When BiScO$_3$ (Pnma) is calculated with N12-SX, the calculated minimum vertical band gap is 4.280 eV.
When the (100) surface of Li2PtF6 (P42/mnm) (7.0 Å film) is calculated with mTASK (remark: doubtful: so small a gap may close between the k-points), the calculated bandgap energy is 0.03 eV.
We ran PBEsol on GaCo$_3$Mg$_2$ (P6$_3$/mmc) and found that its average volume per atom is 13.4 Å³/atom.
We ran r2SCAN on a (110)-oriented surface of Au$_3$Ni (P4/mmm) (10.2 Å film) and found that its mean density of states in a window of roughly ±0.2 eV centred on E$_F$ is 0.758 states/eV per atom.
When AgLaCaTe$_3$ (P2$_1$/m) is calculated with HSE06, the calculated minimum vertical band gap is 1.356 eV.
When a neutral Hf-on-Al antisite defect (Hf$_\text{Al}$) in AlHf$_4$Ge$_7$ (C2) (48-atom cell) is calculated with r2SCAN (remark: doubtful: the result may have an error that comes from the set-up or the analysis), the mean outward NN displacement Δr around the defect is 0.028 Å.
We ran rev-vdW-DF2 on zircon-type lutetium orthovanadate (I4$_1$/amd) and found that its calculated widest DOS gap near the Fermi level E$_F$ is 2.879 eV and its calculated energy separation between the highest filled and lowest empty states is 2.879 eV. In the lab, it shows a band gap of 3.87 eV (luminescence excitation spectra).
We ran PBEsol on Pd3Te2 (Cmcm) and found that its formation energy per atom is -0.35 eV/atom.